Computed values

Q: What does rev-vdW-DF2 give for GeMnO2 [C2/m]?
A: The average of the 4 shortest interatomic distances from the Mn site is 2.165 Å.

Task: estimate the AM05 result for CdO12PbSb4 [P-31m].
Answer: calculated bandgap 1.84 eV

Task: estimate the PBEsol result for rutile GeO2 [P42/mnm] (-1% biaxial strain in the (100) plane).
Answer: average electron effective mass 0.25 mₑ

Task: estimate the PBEsol result for YSc2In2N5 (yttrium scandium indium nitride) [Imm2] (-2% biaxial strain in the (001) plane).
Answer: calculated bandgap 0.78 eV

Q: What does r2SCAN give for Ta2NbN3 (tantalum niobium nitride) [P-62m]?
A: The average volume per atom is 11.4 Å³ per atom.

Q: What does BKS (force field) give for O2Si [I4_1/amd]?
A: The average volume per atom is 8.2 Å³ per atom.
As measured, O2Si (P3221) has a volume of 12.54 Å³/atom (diffraction).

Q: What does r2SCAN give for a nanosheet of MoSTe (remark: doubtful)?
A: The ionization potential is 4.51 eV.

Task: estimate the SevenNet-l3i5 (machine-learned potential) result for W2PdNi [Pmmm].
Answer: lowest optical-branch frequency at the BZ center (negative for an imaginary mode) 43.06 cm-1